Calculated properties

Compound	Symmetry	Case	observed	Theory	Result
BaFCl	P4/nmm	-	-	HSE06@PBE	calculated smallest direct gap 6.782 eV
NiPS3	C2/m	+1% biaxial strain in the (001) plane, other dimensions held	unstrained NiPS3 (C2/m): band gap = 1.6 eV; unstrained NiPS3 (monoclinic layered honeycomb, C2/m): ordered moment = 1.05 μB (for Ni, quoted from earlier experiment)	HSE06	calculated smallest direct gap 2.986 eV; largest spin moment on one atom 1.509 μB